First-principles data

Cu2O (Pn-3m), neutral Cu vacancy, 24-atom cell / DFT-PBE / theoretical width of the largest electronic gap close to E_F 0.558 eV / theoretical gap between the highest occupied and lowest unoccupied levels 0.000 eV; vs measured: undoped Cu2O (cuprite, Pn-3m): band gap 2.1 eV
TiSn2Se6 (R-3, No. 148), neutral interstitial lithium atom (Li_i), 36-atom cell, chemical potentials of the pure elements / optB88-vdW (remark: doubtful: it includes the strain energy of another functional's geometry) / formation energy E_f -2.10 eV
CaCuP (P6_3/mmc, No. 194), neutral phosphorus vacancy defect (Vac_P), 24-atom cell, chemical potentials of the pure elements / DFT-r2SCAN / formation energy E_f 4.25 eV
LuF3 (lutetium trifluoride) (P-3m1, No. 164), (11-20) slab, 3.9 Å thick film / DFT-r2SCAN / ionisation energy 9.19 eV
strontiofluorite (strontium fluoride), (111) slab, 6.8 Å thick film / rSCAN / CBM depth below vacuum 1.10 eV
Sn2GeSi (P3m1), Bi substituting for Sn (next to 4 Ge), 1 in 16 / DFT-r2SCAN / average DOS within approximately ±0.4 eV of the Fermi level 0.170 states/eV per atom
PdPtGe (Pm, No. 6) / DFT-PBE / average DOS within approximately ±0.4 eV of the Fermi level 0.227 states/eV per atom
Bi5SbTe9 (Cm, No. 8), two-dimensional crystal, layer count 1 / r2SCAN+D3(BJ) / ionisation energy 5.43 eV
wurtzite CdSe (P63mc) / DFT (LDA) / atomic volume 27.0 Å3/atom; vs measured: volume 28.05 Å³/atom (diffraction)
Ga5Al2Sb7 (Imm2, No. 44), indium-for-gallium substitution (In_Ga) (site 1 of 3), 1 of 10 replaced / PET-OMAD-S (machine-learned potential) / substitution energy E_sub 0.15 eV
Li4Cl3F (Pm-3m, No. 221) / DFT (LDA) / theoretical energy gap 5.59 eV
IrMoO5 (Pm, No. 6) / revPBE / average DOS within approximately ±0.4 eV of the Fermi level 0.309 states/eV per atom
SnSiO4 (P2_1, No. 4), phosphorus-for-oxygen substitution (P_O) (site 7 of 8), 1 of 16 replaced / MACE-MPA-0 (machine-learned potential) / substitution energy E_sub 4.65 eV
TiGeSi, (010) film, about 8 Å thick (on the ordered crystal's own axes), with Ta for the outermost Ge / MS2 / average DOS within approximately ±0.2 eV of the Fermi level 0.677 states/eV per atom
TiNbSi4 (Amm2, No. 38), (010) slab, 3.5 Å thick film / DFT-PBE / average DOS within approximately ±0.2 eV of the Fermi level 0.937 states/eV per atom
monoclinic hafnium dioxide, (001) slab, 7.8 Å thick film / DFT-PBE / ionisation energy 7.24 eV
In5AsSb4 (I-4m2, No. 119), titanium-for-indium substitution (Ti_In) (site 3 of 3), Ti doping level: 10% / DFT-PBE (remark: doubtful: the moment doesn't fit the electron count, so bands are partly filled on this k-mesh) / total magnetization of the cell 0.558 μB / maximum site-projected spin moment 0.483 μB
ZrSnS2Se2 (Pm, No. 6), two-dimensional crystal, 2 layers thick / r2SCAN+D3(BJ) (remark: doubtful) / ionisation energy 6.41 eV
Fe5Ni (Cmmm) / DFT-PBEsol / net magnetic moment μ 1.92 Bohr magnetons per atom
ZnCd3Te4 (P-43m, No. 215) / HSE06@PBE / theoretical energy gap 1.60 eV
Y2ScAlN4 (I4/mmm) / DFT-r2SCAN / atomic volume 12.6 Å3/atom
HgZn3S4 (Cm, No. 8), (010) slab, 9.8 Å thick film / DFT-PBE / E_surf 0.26 J m-2
half-Heusler ScNiSb (F-43m), Au substituting for Ni, 1 in 8 / DFT-PBE / substitution energy E_sub 0.83 eV
L21 TiFe2Sn, (110) slab, 4.2 Å thick film / WC (remark: doubtful) / average DOS within approximately ±0.2 eV of the Fermi level 1.604 states/eV per atom
PbSe (lead(II) selenide) (Cmcm, No. 63), two-dimensional crystal, layer count 1 / rev-vdW-DF2 / CBM depth below vacuum 3.37 eV; vs measured: PbSe (Fm-3m): electron affinity 4.2 eV
GeTe (germanium monotelluride), (11-20) thin film, t ≈ 10 Å, outermost Ge atoms replaced with Sn / DFT-PBEsol / ionisation energy 4.22 eV
cubic aluminum nitride (F-43m, No. 216), zinc-for-aluminum substitution (Zn_Al), Zn doping level: 12.5% / DFT-PBE / cell parameter a 4.430 Å / average distance from the dopant site to its 4 nearest neighbors 2.011 Å / lattice volume change on a per-atom basis 1.972 %
SbAs (antimony arsenide) (R3m, No. 160), (11-20) slab, 6.1 Å thick film / AM05 / E_surf 0.50 J m-2
TaSnS4 (P2/m), neutral Ta-on-Sn antisite, 24-atom cell, from the pure elements / PBE+D3(BJ) / formation energy E_f -1.65 eV
TaSnS2Se2 (Pm) / PBE+D3(BJ) / atomic volume 23.0 Å3/atom
ScZnSi (P-6m2, No. 187), titanium-for-scandium substitution (Ti_Sc), Ti doping level: 8.33% / DFT-PBE / cell parameter a 4.180 Å / unit cell dimension c 3.240 Å / average distance from the dopant site to its 12 nearest neighbors 2.878 Å / lattice volume change on a per-atom basis -1.339 %
SrCa2F6 (Immm), (110) surface, 6.5 Å film / DFT-PBE / ionisation energy 7.83 eV